{"formula": "SnGe₇SSe₇", "sg": "Pm", "case": "uniaxial strain ε = +1.5% along [001]", "xc": "rVV10", "maximum distance from Se to its first-shell neighbors [Å]": 2.848}
{"formula": "GeSi₇", "sg": "Cm", "case": "(001) plane strained biaxially by +3.6%, remaining dimensions unchanged", "xc": "DFT-PBEsol", "mean nearest-neighbor separation [Å]": 2.402, "shortest Ge nearest-neighbour distance [Å]": 2.439, "maximum distance from Ge to its first-shell neighbors [Å]": 2.480}
{"formula": "Bi2Se2Te", "case": "sheet", "xc": "DFT-PBEsol", "wavenumber of the lowest-lying optical phonon at the Brillouin zone centre (negative if imaginary) [cm^-1]": 42.04}
{"formula": "TaNb₇C₈", "sg": "P2/m", "case": "same cell size and shape as TaNb₇N₈", "xc": "DFT-PBEsol", "mean nearest-neighbor separation [Å]": 2.185, "average of the 6 shortest interatomic distances from the C site [Å]": 2.190}
{"formula": "NaCsSe", "sg": "P4/nmm", "xc": "MACE-MPA-0 (machine-learned potential)", "mean atomic volume [Å3/atom]": 41.9, "measured": "volume 33.56 Å³/atom (diffraction)"}
{"formula": "SnSi4C5", "sg": "R3m", "case": "+3% uniaxial strain along [11-20], other dimensions held", "xc": "GFN1-xTB (tight binding)", "hole conductivity effective mass (directional harmonic mean) [m_0]": 1.130, "strain-induced change in total energy [meV atom⁻¹]": 12.29, "longitudinal stress in uniaxial tension (+) or compression (−) [GPa]": 10.97}
{"formula": "B2 CuPd", "xc": "DFT-PBEsol", "mean atomic volume [Å3/atom]": 13.0, "measured": "volume 13.34 Å³/atom (diffraction)"}
{"formula": "quartz (silicon dioxide)", "sg": "P3₂21", "xc": "DFT-PBE", "remark": "doubtful: it includes the strain energy of another functional's geometry", "E_form [eV atom⁻¹]": -2.73, "measured": "formation enthalpy -910.86 kJ/mol (low quartz, 298.15 K, fluorine combustion calorimetry)"}